* Pb₂ZnO₂Cl₂ in C2/m, No. 12: rev-vdW-DF2 enthalpy of formation -1.41 eV atom⁻¹
* CsIn₃ in I4̄m2, No. 119, [001] axis strained uniaxially by -1.5%: hybrid DFT (HSE06) V/N 35.8 Å3/atom; vs observed: unstrained CsIn3 (I-4m2): volume 34.77 Å³/atom (diffraction)
* HfSn₄S₄Se₆ in P3m1, No. 156: r²SCAN+D3(BJ) photon energy at which the absorption coefficient reaches 10 μm⁻¹ 2.161 eV, spectral reflectance at 589 nm 32.08 %, real part of the complex refractive index at 589 nm 3.562, extinction coefficient k at 589 nm 0.408, real part of the complex refractive index at 193 nm 2.223, extinction coefficient k at 193 nm 2.575
* CaZnBiSb in I4/mmm, No. 139: r²SCAN+SOC computed band gap 0.00 eV
* orthorhombic perovskite scandium aluminate: HSE06+BSE E_b^exc of the direct-exciton ground state 0.862 eV, lowest bright exciton energy 5.968 eV, photon energy at which the absorption coefficient reaches 10 μm⁻¹ 5.862 eV, spectral reflectance at 589 nm 11.17 %, real part of the complex refractive index at 589 nm 2.004
* CdCu2O3 in Cmmm: DFT (r2SCAN) (remark: doubtful: it includes the strain energy of another functional's geometry) enthalpy of formation -0.75 eV atom⁻¹
* Zr₃Nb₃Ir₂ in Pmm2, No. 25: hybrid DFT (HSE06) compression modulus 191 GPa
* Pb₂ScBiO₆ in R3̄, No. 148: mBJ m_e* 0.56 m_0
* MnPt₃Ni₄ in P4/mmm, No. 123: DFT-PBEsol (remark: not the ground state) computed band gap 0.00 eV
* SnCN₂ in P6₃/mmc, No. 194: WC computed band gap 0.00 eV
* CTe₂ (carbon ditelluride) in Pnma, No. 62: r²SCAN+D4+SOC (remark: doubtful: it includes the strain energy of another functional's geometry) enthalpy of formation 1.13 eV atom⁻¹
* WCo2Zn in P4/mmm: DFT (r2SCAN) a-axis length 2.702 Å, c-axis lattice parameter 6.640 Å, calculated density 12.57 g/cm3, nearest-neighbor distance averaged over all atoms 2.510 Å, minimum first-shell distance around Zn 2.489 Å, first-shell Zn bond distance (max.) 2.702 Å
* Ir₂CdGa in Fm3̄m, No. 225: DFT (r2SCAN) computed band gap 0.00 eV
* Y₂ZrP₃ in P3̄m1, No. 164: hybrid DFT (HSE06) (remark: doubtful: it includes the strain energy of another functional's geometry) enthalpy of formation -1.74 eV atom⁻¹
* Ti₂V₂C₃N in R3̄m, No. 166: DFT (r2SCAN) DOS near E_F (about ±0.2 eV) 0.443 states/eV per atom
* ZrCo₂Si₃ in I4/mmm, No. 139: SevenNet-l3i5 (machine-learned potential) second-order elastic constant C44 37.43 GPa, ν_VRH 0.391, isotropic aggregate V_P 6.130 km/s, speed of sound (shear waves, polycrystal) 2.595 km/s, Debye temperature from elastic constants 362.4 K
* S (sulphur) in I4/mmm, No. 139, at p = 2 GPa: rVV10 DOS near E_F (about ±0.2 eV) 0.341 states/eV per atom, mean Fermi speed 8.432 10⁵ m/s
* MoBiF₆ in R3̄, No. 148: PBEsol+DMFT largest long-lived d-shell local moment in the paramagnetic state 2.878 μ_B, largest instantaneous d-shell magnetic moment 2.970 μ_B
* Co4Pd3Ni3 in P3m1: EAM (force field) arithmetic mean of the Voigt and Reuss shear moduli 55.77 GPa, isotropic Young's modulus in the Voigt–Reuss–Hill (VRH) scheme 149.9 GPa, second-order elastic constant C11 246.8 GPa, second-order elastic constant C12 140.6 GPa, second-order elastic constant C13 102.4 GPa, second-order elastic constant C33 259.3 GPa
* AuCuS in Cmcm: optPBE-vdW computed minimum direct band gap 0.291 eV
* CdZnPbO₄ in P2/m, No. 10: MACE-MPA-0 (machine-learned potential) lowest zone-center optical phonon frequency (negative if imaginary) -50.67 1/cm
* Hf₂ZrGeO₈ in C2/m, No. 12: DFT (r2SCAN) direction-averaged hole mass m_h (harmonic mean) 2.030 m_0
* Ga₅N₂P₂As in Imm2, No. 44: hybrid DFT (HSE06) m_e* 0.13 m_0
* ordered BaI₁.₅Br₀.₅ in P3̄m1, No. 164: DFT-PBEsol V/N 37.6 Å3/atom